Q: What does GW (G0W0 from PBEsol) give for 3R-WS$_2$ (#160) (+2.4% shear deformation between [1$\bar{1}$00] and [0001])?
A: The calculated band gap is 1.35 eV.
As measured, unstrained WS2 (3R, R3m) has an optical gap of 2.07 eV.

Task: estimate the GGA-PBEsol result for LaLuSc2O6 (I-42m).
Answer: ΔE$_f$ -3.46 eV/atom

Q: What does rigid-ion Morse (force field) give for Mg$_3$ZnSi$_2$O$_8$ (#166)?
A: The elastic modulus C$_{44}$ is 95.86 GPa.

Task: estimate the MACE-MPA-0 (machine-learned potential) result for Cu$_2$Sc$_3$GaO$_8$ (#166) (biaxially strained by +1.5% in the (11$\bar{2}$0) plane).
Answer: atomic volume 12.0 Å3/atom

Q: What does PBE0 give for ZrGeO4 (I-4m2) (at 6 GPa)?
A: The calculated band gap is 5.80 eV.

Task: estimate the GGA-PBEsol result for GaAl$_2$P$_3$ (#44) (keeping the GaAl$_2$As$_3$ lattice) (remark: without LO-TO splitting).
Answer: highest Γ-point phonon frequency 376 cm-1

Q: What does r2SCAN+rVV10 give for InGa$_3$Se$_3$S (#156) (biaxially strained by +2% in the (0001) plane)?
A: The m$_e$* is 0.14 m0.

Q: What does GGA-PBEsol give for LaLuGa$_2$O$_6$ (#121)?
A: The atomic volume is 11.1 Å3/atom.

Task: estimate the GGA-PBE result for Ce₂CoAgIn (No. 26) ((100) plane strained biaxially by +2%, remaining dimensions unchanged).
Answer: DOS near E$_F$ (about ±0.2 eV) 2.032 states/eV per atom, largest local magnetic moment (spin contribution) 0.333 Bohr magnetons, strain energy per atom 7.131 meV atom⁻¹ and half-trace of the in-plane stress tensor (compression negative) 2.608 GPa

Q: What does HSE06@PBE give for a sheet of Al5Ga3Te4Se4 (remark: doubtful)?
A: The CBM depth below vacuum is 3.54 eV.

Task: estimate the DFT-LDA result for MgCdPb$_2$O$_4$ (#99).
Answer: calculated lowest direct bandgap 1.370 eV

Task: estimate the r²SCAN result for HfTa$_2$ (#227).
Answer: atomic volume 19.8 Å3/atom

Q: What does rev-vdW-DF2 give for Al$_2$B$_4$N$_5$P (#8) (ε$_{biax}$ = +1.6% in the (001) plane, all other strains zero)?
A: The avg. NN distance r$_{NN}$ is 1.587 Å, the distance from phosphorus to the closest atom in its first coordination shell is 1.860 Å and the longest P bond length in the first coordination shell is 1.996 Å.

Task: estimate the GGA-PBEsol result for In$_4$GaAlP$_6$ (#156).
Answer: m$_e$* 0.11 m0

Task: estimate the PET-MAD-S 1.6 (machine-learned potential) result for BaY$_2$Zr (#187) (under uniaxial strain of -1% in the [1$\bar{1}$00] direction).
Answer: atomic volume 33.9 Å3/atom

Task: estimate the PET-OMat-S (machine-learned potential) result for Ga$_3$As$_2$Sb (#44).
Answer: ΔE$_f$ -0.25 eV/atom

Q: What does rev-vdW-DF2 give for SiO$_2$ (#227)?
A: The calculated band gap is 6.71 eV.
Experiment gives SiO2 (phase not stated) a band gap of 9.0 eV (indirect).

Task: estimate the PET-MAD-S 1.6 (machine-learned potential) result for Sc$_3$InN$_4$ (#123) (under uniaxial strain of -2% in the [100] direction).
Answer: strain energy per atom 5.444 meV atom⁻¹ and uniaxial stress (tension positive) -7.610 GPa

Q: What does PBE+D4 give for Al5InN6 (P-3m1) (+5.4% shear strain between [1-100] and [0001])?
A: The calculated lowest direct bandgap is 3.167 eV.

Task: estimate the r2SCANh result for SnSSe (P3m1) (-1.6% biaxial strain in the (0001) plane).
Answer: calculated band gap 1.04 eV
Experiment gives SnSSe (alloy, P-3m1) a band gap of 1.59 eV (nanostructure, diffuse reflectance).

Q: What does GGA-PBEsol give for Ga$_2$AlPAs$_2$ (#119)?
A: The direction-averaged hole mass m$_h$ (harmonic mean) is 0.171 m0, the Hill-averaged shear modulus G$_H$ is 44.60 GPa, the isotropic Young's modulus in the Voigt–Reuss–Hill (VRH) scheme is 111.7 GPa, the elastic modulus C$_{11}$ is 142.9 GPa and the elastic modulus C$_{12}$ is 27.36 GPa.

Task: estimate the PET-MAD-S 1.6 (machine-learned potential) result for Nb$_7$Co$_6$ (#166) (ε$_{biax}$ = +4.5% in the (0001) plane, all other strains zero).
Answer: strain energy per atom 76.45 meV atom⁻¹ and half-trace of the in-plane stress tensor (compression negative) 18.28 GPa

Q: What does GGA-PBE give for MgIr2Sn (Fm-3m) (on the lattice of MgNi2Sn)?
A: The avg. NN distance r$_{NN}$ is 2.676 Å and the avg. NN distance at the Ir site (8 neighbors) is 2.676 Å.

Task: estimate the GGA-PBE result for V$_3$MoO$_6$ (#146) (remark: doubtful).
Answer: lattice parameter a 4.855 Å, lattice constant c 14.85 Å, density 5.666 g/cm3, avg. NN distance r$_{NN}$ 1.974 Å, distance from molybdenum to the closest atom in its first coordination shell 2.058 Å and longest Mo bond length in the first coordination shell 2.114 Å

Task: estimate the DFT-LDA result for SnGeSi$_3$ (#8) (remark: doubtful: the gap is so narrow that the bands may be inverted).
Answer: direction-averaged hole mass m$_h$ (harmonic mean) 0.135 m0

Task: estimate the PET-OMat-S+D3(BJ) (machine-learned potential) result for WMoS3Se (P3m1) (-3.6% uniaxial strain along [0001]).
Answer: atomic volume 17.5 Å3/atom

Q: What does GGA-PBEsol give for ZrTiSi$_2$ (#47) (under 4 GPa) (remark: doubtful: the k-mesh, or the interpolation on it, may be too coarse)?
A: The DOS near E$_F$ (about ±0.2 eV) is 0.500 states/eV per atom and the ⟨v$_F$⟩ is 4.882 10⁵ m/s.

Task: estimate the GGA-PBE result for Nb$_3$CrCN$_2$ (#107) (under 6 GPa).
Answer: total magnetic moment per atom 0.29 Bohr magnetons per atom

Q: What does r²SCAN give for Pb2HfTiO6 (I4mm) (at 5 GPa)?
A: The volume change is -3.499 %.

Q: What does GGA-PBE give for Pb4Sn2S4TeSe (Amm2) (+1% biaxial strain in the (001) plane)?
A: The atomic volume is 29.8 Å3/atom.

Task: estimate the r²SCAN result for LuBa2Cu3O6 (P4/mmm) (-2.4% biaxial strain in the (001) plane).
Answer: half-trace of the in-plane stress tensor (compression negative) -8.111 GPa

Task: estimate the GGA-PBE result for NiAs-type CrTe (biaxially strained by -1% in the (0001) plane) (remark: not the ground state).
Answer: DOS near E$_F$ (about ±0.2 eV) 1.220 states/eV per atom, ⟨v$_F$⟩ 2.944 10⁵ m/s, largest local magnetic moment (spin contribution) 3.326 Bohr magnetons, strain energy per atom 0.798 meV atom⁻¹ and half-trace of the in-plane stress tensor (compression negative) -0.563 GPa
Experiment gives unstrained CrTe (NiAs type, P63/mmc) an ordered moment of 2.45 μB (for Cr).